Simulation summary

Within PET-OMat-S (machine-learned potential), CuAl3 (Cmmm) is found to have a volume per atom of 15 Å³/atom.

Zn2SnSiO6 (R3) (under biaxial strain of +1.2% in the (0001) plane) was studied in r2SCAN meta-GGA, where its volume per atom equals 10 Å³/atom.

tungsten was studied in AM05, where its volume per atom equals 16 Å³/atom. Experiment gives it a volume of 15.85 Å³/atom (diffraction).

Within DFT (PBEsol), IrCoGe (P63/mmc) (at 12 GPa) is found to have a volume per atom of 12 Å³/atom.

Ti2TaNbRu4 (P4/mmm) (+2% strain applied along the [110] axis) was studied in r2SCAN meta-GGA, where its volume per atom equals 15 Å³/atom.

Within DFT (PBE), Cd7SSe2Te4 (Cm) (under biaxial strain of +0.8% in the (001) plane) is found to have a volume per atom of 33 Å³/atom.

Within r2SCAN meta-GGA, 4H-silicon carbide (under biaxial strain of +3.6% in the (0001) plane) is found to have a volume per atom of 11 Å³/atom. As measured, unstrained SiC (24-layer polytype, R3m) has a volume of 10.37 Å³/atom (diffraction).

Within DFT (PBE), orthorhombic MnNiGe (Pnma) is found to have a volume per atom of 13 Å³/atom.

Within MACE-MPA-0 (machine-learned potential), Li3Hg (Fm-3m) (+1.6% biaxial strain in the (110) plane) is found to have a volume per atom of 18 Å³/atom. Experiment gives unstrained Li3Hg (Fm-3m) a volume of 17.65 Å³/atom (diffraction).

Within PET-OMat-S (machine-learned potential), Ba2FeTaO6 (P4/mmm) (+1.5% biaxial strain in the (001) plane) (remark: not the ground state) is found to have a volume per atom of 14 Å³/atom.

Within DFT-LDA, indium sulfide (R-3) is found to have a volume per atom of 22 Å³/atom. Measurements on In2S3 (R-3c) find a volume of 21.83 Å³/atom (diffraction).

alpha-W2C (P-3m1) (+1.6% biaxial strain in the (0001) plane) was studied in optB88-vdW, where its volume per atom equals 13 Å³/atom.